First-principles data

Calculations on orthorhombic magnesium silicon nitride with AM05 yield a calculated direct band gap of 4.615 eV. Measurements on MgSiN2 (Pna21) find a smallest direct gap of 6.35 eV (film, optical transmittance).
Calculations on tungsten(VI) sulfide (WS$_3$) (space group P4/ncc) with GGA-PBE yield a calculated direct band gap of 0.856 eV.
Calculations on a (001)-oriented film of Zr-Pt compound ZrPt (thickness ≈ 8 Å, Al substituted for the outermost Pt) with GGA-PBE yield an average DOS within approximately ±0.2 eV of the Fermi level of 0.911 states/eV per atom.
Calculations on a sheet of BAs (space group P63/mmc) (2 layers) with DFT-LDA yield an ionization potential of 5.18 eV.
With r2SCAN+D3(BJ), we obtain for a (100)-oriented ordered Zr$_{0.5}$Ti$_{0.5}$O$_2$ surface (space group I$\bar{4}$m2) (5.8 Å slab) an ionization potential of 6.91 eV.
Calculations on Mg$_3$Si$_2$GeN$_6$ (space group P31m) with GGA-PBE yield an E$_{form}$ of -0.80 eV atom⁻¹.
Calculations on the neutral point defect Vac$_{\mathrm{O}}$ (next to 3 La and 1 Y) in lanthanum yttrium lutetium oxide (La$_2$YLuO$_6$) (space group P3m1) (30-atom supercell, referenced to the pure elements) with GGA-PBEsol yield a formation energy of 6.72 eV.
Calculations on diindium trioxide (In$_2$O$_3$) (space group C2/m) with GGA-PBEsol yield a minimum nearest-neighbour distance of 2.055 Å.
Calculations on a (001)-oriented Ti$_3$CN$_2$ surface (space group I4/mmm) (12.7 Å slab) with r²SCAN yield an average nearest-neighbor distance ⟨d$_{NN}$⟩ of 2.093 Å, a vertical distance between the film's topmost and bottommost nuclei of 10.79 Å and a minimum nearest-neighbour distance of 2.020 Å.
With GGA-PBE, we obtain for the neutral point defect Vac$_{\mathrm{Ta}}$ in ordered LiTa$_{0.5}$Nb$_{0.5}$O$_3$ (space group R3) (supercell size: 40 atoms) a M$_{tot}$ per cell of 4.999 μB and a maximum site-projected spin moment of 0.822 μB.
Calculations on a sheet of Janus PtSSe (space group P3m1) (3 layers) with rev-vdW-DF2 yield a cleavage energy of 0.55 J m-2.
Calculations on As substituting for S in tetragonal SiS2 (space group I-42d) (25% As) with PBE+D3(BJ) yield a M$_{tot}$ per cell of 1 μB and a maximum site-projected spin moment of 0.306 μB.